Computed values

PET-OMAD-S (machine-learned potential) gives orthorhombic Ta2NbN3 (No. 44) (Imm2-type order, 50% pairs of dissimilar atoms) an incompressibility of 310 GPa.
DFT-LDA gives WZ gallium monoarsenide an incompressibility of 73 GPa. Measurements on GaAs (F-43m) find a bulk modulus of 75.3 GPa (298 K, adiabatic).
MACE-MPA-0 (machine-learned potential) predicts that monoclinic TiMo2SnS8 (No. 12) has an incompressibility of 45 GPa.
PET-MAD-S 1.6+D3(BJ) (machine-learned potential) predicts that rhombohedral MgGeO3 (magnesium metagermanate) (No. 148) (lattice fixed to that of MgSnO3) has an incompressibility of 94 GPa. In experiments on unstrained MgGeO3 (ilmenite, R-3), the bulk modulus is 195 GPa.
PET-OMAD-S (machine-learned potential) predicts that TiTa2NbRu4 (Cmmm) has an incompressibility of 241 GPa.
PET-OMat-S (machine-learned potential) gives cubic TiMo (No. 221) an incompressibility of 168 GPa.
SevenNet-l3i5 (machine-learned potential) gives orthorhombic MgCdZn2S4 (No. 38) an incompressibility of 54 GPa.
PBEsol+D3 gives tetragonal In3GaAs2Bi2 (No. 115) an incompressibility of 48 GPa.